Computed values

lanthanum palladium copper antimonide (La2PdCuSb4) [P-4m2, #115]
functional: PET-MAD-S 1.6 (machine-learned potential)
V/N: 25.3 Å^3/atom

2H-CuAlO2 [P63/mmc], -2.4% biaxial strain in the (0001) plane
functional: HSE06+D3(BJ)
calculated bandgap energy: 3.36 eV

intermetallic MnPd2 [Pnma, #62], under biaxial strain of +2% in the (001) plane
functional: PBEsol
density of states within about 0.4 eV of the Fermi energy: 0.520 states/eV per atom
maximum local spin moment: 3.782 μB
energy relative to the unstrained structure: 10.05 meV/atom
avg. in-plane stress (+ = tension): 5.513 GPa
experiment: unstrained MnPd2 (orthorhombic, Pnma): ordered moment = 4 μB (powder, for Mn, sample with 32 at% Mn, neutron diffraction)

intermetallic TlBi [Pm-3m, #221], at 1 gigapascals
functional: r²SCAN
density of states within about 0.2 eV of the Fermi energy: 0.547 states/eV per atom
Fermi velocity averaged over the Fermi surface: 11.73 10⁵ m/s

wurtzite magnesium telluride [P6_3mc, #186], ε_biax = +1.5% in the (0001) plane, all other strains zero
functional: PBE
remark: without LO-TO splitting
top zone-centre optical mode: 245 cm⁻¹

TiPt2S2Se4, sheet, +2% uniaxial strain along a shortest lattice vector
functional: r²SCAN
calculated bandgap energy: 0.94 eV

MnFe6Pt [Cmmm], at 1.5 GPa
functional: PBE
first-shell Mn bond distance (max.): 2.495 Å
(V − V0)/V0: -0.921 %

RbOH [Cmcm], -2% biaxial strain in the (001) plane
functional: revPBE
remark: doubtful: it relaxed to a cell whose proportions differ from the given one's by over 8%
energy relative to the unstrained structure: 1.208 meV/atom
avg. in-plane stress (+ = tension): -0.478 GPa

ordered Ga0.25Sc0.75N [Cmmm, #65]
functional: PBE
calculated smallest valence-to-conduction band gap at the same k-point: 0.545 eV

niobium hafnium oxide (NbHf3O8) [P2/m, #10]
functional: PET-OMat-S (machine-learned potential)
GH: 89.40 GPa
E_VRH: 234.4 GPa
Poisson's ratio (Voigt–Reuss–Hill average): 0.311
longitudinal sound velocity vl (polycrystalline): 6.271 km/s
speed of sound (shear waves, polycrystal): 3.284 km/s
elastic Debye temperature θD: 469.6 K

potassium palladium carbide (K2PdC2) [P-3m1, #164], under biaxial strain of -1.5% in the (10-10) plane
functional: PBEsol
calculated bandgap energy: 1.24 eV
experiment: K2PdC2 (P-3m1): optical gap = 2.55 eV (at the absorption edge's inflection point, at an unstated temperature, by diffuse reflectance, on a powder)

yttrium nickel germanide (YNi2Ge2) [I4/mmm, #139]
functional: PBEsol
density of states within about 0.2 eV of the Fermi energy: 0.650 states/eV per atom
isotropically averaged Drude plasma energy: 4.826 eV
ωp (basal plane): 4.356 eV
c-axis Drude plasma frequency: 5.649 eV
direction-averaged resistivity scaling figure of merit (ρ0λ): 11.01 10⁻¹⁶ Ω m²
bulk resistivity × MFP, basal plane: 12.16 10⁻¹⁶ Ω m²

ordered Ge0.5Si0.5S2 [I-4, #82], +1.5% strain applied along the [001] axis
functional: PET-OMat-S (machine-learned potential)
V/N: 24.5 Å^3/atom

Pb2ZrTiO6 [P4mm]
functional: PBEsol
remark: doubtful: it includes the strain energy of another functional's geometry
energy difference ΔE with respect to the Amm2 phase: -10.31 meV/atom

hafnium niobium chromium carbide (Hf2Nb2CrC5) [R3m, #160]
functional: SevenNet-l3i5 (machine-learned potential)
V/N: 11.3 Å^3/atom

intermetallic TaTiRu2Co2 [Imm2, #44], ε_biax = -4.5% in the (010) plane, all other strains zero
functional: PBEsol
density of states within about 0.2 eV of the Fermi energy: 1.072 states/eV per atom
energy relative to the unstrained structure: 116.3 meV/atom
avg. in-plane stress (+ = tension): -33.53 GPa